According to PBE+D3, a neutral Ga-on-Al antisite in Cu2AlGaSe4 in I-4 (40-atom cell, from the pure elements) (remark: doubtful: it includes the strain energy of another functional's geometry) has a formation enthalpy of 0.6 eV. According to HSE, neutral antisite Ga on the Te sublattice in a sheet of GaTe (36-site supercell) has a calculated widest band gap in the vicinity of the Fermi level of 0.963 eV, a calculated energy of the lowest unoccupied state relative to the highest occupied state of 0.161 eV and a maximum local spin moment of 0.157 μ_B. At the r²SCAN level, orthorhombic CdInGaSe4 in P222, no. 16 shows a CBM effective mass of 0.15 m_0. In the lab, SrCu5 (P6/mmm) shows a = 5.261, c = 4.058 Å (diffraction). At the GGA-PBEsol level, CaCu5-type SrCu5 shows a lattice parameter a of 5.182 Å, a unit-cell parameter c of 3.952 Å, a theoretical density of 7.324 g/cc, a mean NN distance of 2.564 Å and an average bond length from Cu to its 6 closest atoms of 2.501 Å. According to GGA-PBEsol, LiGaS2 in P3m1 has a lattice parameter a of 3.791 Å and a unit-cell parameter c of 6.428 Å. According to GGA-PBE, Ti2SiGe in P2/m has a minimum interatomic distance of 2.603 Å. At the rSCAN level, a (11-20)-oriented film of InGaN2 (about 8 Å thick, orientation given in the ordered crystal's axes, with scandium in place of the outermost indium) shows a VBM depth below vacuum of 4.6 eV. According to r²SCAN, the (110) surface of chalcopyrite Ga2PAs in I-42d, no. 122 (slab thickness = 17.7 Å) has a VBM depth below vacuum of 5.3 eV. At the GGA-PBE level, trigonal W2Cr2P3N in P3m1, no. 156 shows an enthalpy of formation of -0.3 eV/atom. At the LDA level, a (001) film of SiO2 (about 9 Å thick) shows a VBM depth below vacuum of 8.1 eV. Measurements on YScO3 (amorphous) find a band gap of 6.0 eV (film). At the HSE level, the (010) surface of monoclinic YScO3 in P21/m, no. 11 (slab thickness = 7.5 Å) shows a calculated band gap E_g of 4.5 eV. At the vdW-DF-C09 level, the (001) surface of monoclinic AgCu in C2/m, no. 12 (slab thickness = 12.9 Å) shows a N(E) within ~0.2 eV of E_F of 0.312 states/eV per atom. At the GGA-PBE level, Zr substituting for Hf in HfNbCN in R3m (25% Zr) shows a N(E) within ~0.4 eV of E_F of 0.335 states/eV per atom. According to PET-OMAD-S (machine-learned potential), the (010) surface of In2GaAlN4 in Cm (5.0 Å film) has a γ_surf of 1.7 J/m^2. According to GGA-PBEsol, the (010) surface of orthorhombic Ru2P in Pnma, no. 62 (slab thickness = 3.8 Å) has a N(E) within ~0.2 eV of E_F of 1.259 states/eV per atom. According to LDA, a neutral F interstitial in B1 NaI (32-atom cell, Na-rich growth conditions) (remark: doubtful: it includes the strain energy of another functional's geometry) has a formation enthalpy of -1.9 eV. According to GGA-PBEsol, YGaAl2O6 in R3 has a mixing energy relative to GaAlO3 and YAlO3 in the R32 structure of -18.02 meV atom⁻¹. Measurements on GeSe (Pnma) find a smallest direct gap of 1.21 eV (orthorhombic layered, 300 K, photoreflectance). According to HSE06@PBE, alpha-GeSe in Pnma has a calculated direct gap E_g,dir of 1.463 eV. At the GGA-PBE level, the (10-10) surface of LiTlGe in P63mc (11.7 Å film) shows an electron work function of 3.9 eV. At the GGA-PBEsol level, the (10-10) surface of trigonal Ti4Al2CN in P-3m1, no. 164 (slab thickness = 10.4 Å) shows a γ_surf of 2.8 J/m^2. At the PBE+D3 level, Zn2Cd2TeSe2S in P2 (remark: doubtful: it includes the strain energy of another functional's geometry) shows an enthalpy of formation of -0.6 eV/atom. At the r²SCAN level, R-phase BiFeO3 (remark: not the ground state) shows an enthalpy of formation of -1.5 eV/atom. According to GGA-PBEsol, a (100)-oriented film of SnSb (around 15 angstroms thick, outermost tin swapped out for silicon) (remark: doubtful) has a N(E) within ~0.2 eV of E_F of 0.384 states/eV per atom. At the GGA-PBE level, the (100) surface of orthorhombic HfSnO4 in Cmmm, no. 65 (slab thickness = 10.3 Å) shows a VBM depth below vacuum of 7.3 eV.